{"compound": "Al2SbAs", "space_group": "P-4m2", "method": "DFT (PBEsol)", "remark": "doubtful", "mean atomic volume [Å³ per atom]": 26.0}
{"compound": "trigonal As₂GaIn₂P", "space_group": "P3m1", "system": "under uniaxial strain of +1% in the [0001] direction", "method": "SevenNet-l3i5 (machine-learned potential)", "mean atomic volume [Å³ per atom]": 26.8}
{"compound": "TaW", "space_group": "Cmmm", "method": "r2SCAN meta-GGA", "mean atomic volume [Å³ per atom]": 16.8}
{"compound": "rhombohedral Co₃Pd", "space_group": "R3̄m", "system": "(0001) in-plane biaxial strain of -2%", "method": "PET-OMat-S (machine-learned potential)", "mean atomic volume [Å³ per atom]": 11.8}
{"compound": "CoIr3", "space_group": "Pmmm", "method": "MACE-MPA-0 (machine-learned potential)", "mean atomic volume [Å³ per atom]": 13.7}
{"compound": "orthorhombic BC₂N", "space_group": "Pmm2", "method": "revPBE", "mean atomic volume [Å³ per atom]": 6.0}
{"compound": "Sn2Al", "space_group": "I4/mmm", "method": "DFT (PBE)", "mean atomic volume [Å³ per atom]": 24.2}
{"compound": "hexagonal AlAs₂B", "space_group": "P6̄m2", "method": "DFT-LDA", "mean atomic volume [Å³ per atom]": 21.0}
{"compound": "AuBr", "space_group": "P42/ncm", "system": "-2% uniaxial strain along [100]", "method": "PET-OMat-S+D3(BJ) (machine-learned potential)", "mean atomic volume [Å³ per atom]": 27.0, "expt.": "unstrained AuBr (P42/ncm): volume = 28.02 Å³/atom (diffraction)"}
{"compound": "ZrAl3-type Pd3Tl", "space_group": "I4/mmm", "method": "DFT (PBEsol)", "mean atomic volume [Å³ per atom]": 16.1}
{"compound": "PbHfO3", "space_group": "I4/m", "method": "PET-OMat-S (machine-learned potential)", "mean atomic volume [Å³ per atom]": 17.7, "expt.": "PbHfO3 (Pbam): volume = 14.10 Å³/atom (100 K, diffraction)"}
{"compound": "Bi2ScFeO6", "space_group": "R3", "system": "+3% biaxial strain in the (11-20) plane", "method": "PET-OMat-S (machine-learned potential)", "mean atomic volume [Å³ per atom]": 14.0}
{"compound": "hexagonal AlCdZr₄", "space_group": "P6̄m2", "method": "DFT (PBE)", "mean atomic volume [Å³ per atom]": 21.6}
{"compound": "monoclinic ordered Sn₀.₁₂₅Si₀.₈₇₅", "space_group": "Pm", "method": "DFT (PBE)", "mean atomic volume [Å³ per atom]": 22.1}
{"compound": "trigonal MoReSe₈W₂", "space_group": "P3m1", "system": "P = 8 GPa", "method": "PBE+D3(BJ)", "mean atomic volume [Å³ per atom]": 17.7}
{"compound": "rhombohedral GeSb₂Se₅Sn", "space_group": "R3m", "method": "rev-vdW-DF2", "mean atomic volume [Å³ per atom]": 26.8}